Simulation summary

At the MS1 level, MgPd5Ag2 in I4/mmm shows an energy of formation of -0.3 eV per atom.

At the DFT-LDA level, the Ca-Pt-Sn compound Ca2PtSn in Cmc2_1 shows a calculated band gap of 0.0 eV.

At the GAM level, pyrochlore-type indium disilicate ((001) biaxial strain, ε = -1%) (remark: doubtful) shows a hole mass (harmonic mean over directions) of 1.745 m_e.

According to r2SCAN meta-GGA, Sn3CGe2 in P-4m2 has a volume of 24 Å³ per atom.

According to DFT (PBEsol), FePt2Ga in P4/mmm has a net moment of 0.8 μB per atom.

According to HSE06+D3, C18H4Cl4N4S4 in P-1 has a volume of 14 Å³ per atom. Experimentally, it has a volume of 13.47 Å³/atom (93 K, diffraction).

At the WC level, PtNiCu2Al6 in P3m1 (remark: doubtful: it includes the strain energy of another functional's geometry) shows an energy of formation of -0.5 eV per atom.

According to r2SCAN meta-GGA, the Ni-Cu-Al compound Ni2Cu4Al in R3m ((0001) biaxial strain, ε = -1.6%) has a net moment of 0.1 μB per atom.

According to HSE06 hybrid DFT, Ga3PAsSb in P3m1 (ordered P3m1 structure with 8% unlike-atom pairs) (remark: doubtful: it includes the strain energy of another functional's geometry) has an energy relative to the P3m1 order with 33% unlike pairs of -0.622 meV/atom.

According to r2SCAN meta-GGA, BaCaIr2O8 in C2 has an energy of formation of -1.5 eV per atom.

At the PET-OMat-S (machine-learned potential) level, the Ir-Cu compound Ir8Cu in I4/mmm shows a lowest optical phonon at the zone centre (negative if imaginary) of 101.1 cm⁻¹.

At the HSE06+D3 level, C2HCl5 in Pnma (at p = 1.5 GPa) shows a volume of 20 Å³ per atom.